{"compound": "rhombohedral PbMnTl4F12", "space_group": "R-3m", "system": "at 6 GPa", "method": "vdW-DF-cx", "average electron effective mass [m0]": 3.26}
{"compound": "tetragonal ZnPd3Sc4", "space_group": "P4/mmm", "method": "HSE06", "remark": "doubtful", "N(E) within ~0.2 eV of E_F [states/eV per atom]": 0.408}
{"compound": "hexagonal K4Na2SbBi", "space_group": "P-6m2", "system": "-3.6% [1-100] uniaxial strain, lateral dimensions fixed", "method": "PBE0", "computed smallest direct gap [eV]": 1.224}
{"compound": "rhombohedral Ta3HfO6", "space_group": "R-3", "method": "r2SCAN", "remark": "doubtful", "average electron effective mass [m0]": 3.11}
{"compound": "rutile-type WO2", "method": "r2SCAN", "N(E) within ~0.2 eV of E_F [states/eV per atom]": 0.240, "G_Hill [GPa]": 160.6, "E_Hill [GPa]": 412.2, "elastic tensor component C11 [GPa]": 465.2, "elastic tensor component C12 [GPa]": 350.4, "elastic tensor component C13 [GPa]": 172.3}
{"compound": "La3Pd4Ag4", "space_group": "Immm", "system": "on the lattice of La3Pd4Zn4", "method": "HSE06", "N(E) within ~0.4 eV of E_F [states/eV per atom]": 0.398}
{"compound": "NaAg3HfTe4", "space_group": "P-43m", "system": "+0.8% uniaxial strain along [001]", "method": "HSE06", "calculated density [g/cm^3]": 5.756, "mean nearest-neighbor separation [Å]": 2.802, "minimum first-shell distance around Te [Å]": 2.724, "maximum distance from Te to its first-shell neighbors [Å]": 3.065, "avg. transverse strain ε_T [%]": -0.253}
{"compound": "LaYO3", "space_group": "Imma", "system": "+2% biaxial strain in the (100) plane", "method": "r2SCAN", "computed smallest direct gap [eV]": 4.051}
{"compound": "KPdF6", "space_group": "R-3m", "system": "-2.4% uniaxial strain along [1-100]", "method": "r2SCAN", "N(E) within ~0.2 eV of E_F [states/eV per atom]": 1.054, "strain energy E_s [meV atom⁻¹]": 1.488, "uniaxial stress (tension positive) [GPa]": -1.230}
{"compound": "cubic ZrHf3N4", "space_group": "Pm-3m", "method": "LAK", "volume per atom [A^3/atom]": 11.9}
{"compound": "MoAu4", "space_group": "C2/m", "method": "PET-OMat-S (machine-learned potential)", "volume per atom [A^3/atom]": 17.4}
{"compound": "triclinic CrGe2F6", "space_group": "P-1", "method": "HSE06", "computed bandgap energy [eV]": 3.33}
{"compound": "C4H5N2O3P", "space_group": "P21/c", "system": "at 4 GPa", "method": "PET-MAD-S 1.6+D3(BJ) (machine-learned potential)", "volume per atom [A^3/atom]": 8.5, "experimental value": "C4H5N2O3P (P21/c) at ambient pressure: volume = 10.90 Å³/atom (293 K, diffraction)"}
{"compound": "cubic GaAgTe2", "space_group": "F-43m", "method": "PET-OMAD-S (machine-learned potential)", "volume per atom [A^3/atom]": 30.6, "experimental value": "GaAgTe2 (I-42d): volume = 29.51 Å³/atom (diffraction)"}
{"compound": "UIrGa5", "space_group": "P4/mmm", "system": "+0.5% uniaxial strain along [100]", "method": "HSE06", "N(E) within ~0.2 eV of E_F [states/eV per atom]": 0.466, "strain energy E_s [meV atom⁻¹]": -1.564, "uniaxial stress (tension positive) [GPa]": 0.081}
{"compound": "tetragonal CuSc2Hf", "space_group": "P4/mmm", "method": "PBEsol", "elastic tensor component C33 [GPa]": 118.4, "elastic tensor component C44 [GPa]": 57.71, "Voigt-Reuss-Hill Poisson ratio ν_VRH": 0.284, "polycrystalline longitudinal sound velocity [km s⁻¹]": 4.522, "speed of sound (shear waves, polycrystal) [km s⁻¹]": 2.484, "θ_D^el [K]": 307.1}
{"compound": "trigonal GaAgP2Se6", "space_group": "P-31c", "system": "under biaxial strain of +0.5% in the (0001) plane", "method": "SG4", "computed bandgap energy [eV]": 0.54, "experimental value": "unstrained GaAgP2Se6 (β, trigonal): band gap = 1.91 eV"}
{"compound": "tetragonal Al2In", "space_group": "I4/mmm", "method": "HSE06", "remark": "doubtful: it relaxed to a cell whose proportions differ from the given one's by over 8%", "volume per atom [A^3/atom]": 19.8}
{"compound": "monoclinic Sn2Ir", "space_group": "C2/m", "method": "MACE-MPA-0 (machine-learned potential)", "volume per atom [A^3/atom]": 20.7, "experimental value": "Sn2Ir (Fm-3m): volume = 21.22 Å³/atom (diffraction)"}
{"compound": "C18H14O2Te2", "space_group": "P-1", "method": "HSE06+D3(BJ)", "computed smallest direct gap [eV]": 1.282}
{"compound": "cubic GaCoRuZr", "space_group": "F-43m", "method": "r2SCAN", "ΔE_f [eV/atom]": -0.52}
{"compound": "Ga2Al3O8", "space_group": "C2/m", "system": "-1.5% uniaxial strain along [100]", "method": "r2SCAN", "a-axis length [Å]": 9.600, "b [Å]": 5.738, "cell parameter along the c axis [Å]": 4.896, "calculated density [g/cm^3]": 4.594, "mean nearest-neighbor separation [Å]": 1.856, "minimum first-shell distance around Al [Å]": 1.871}
{"compound": "Yb2O2S", "space_group": "P-3m1", "system": "at 3 GPa", "method": "PBEsol", "remark": "doubtful: two programs disagree under PBEsol; 4f levels left out", "computed bandgap energy [eV]": 3.02}
{"compound": "monoclinic SbP", "space_group": "C2/m", "system": "at 1 GPa", "method": "PBEsol", "volume per atom [A^3/atom]": 25.4}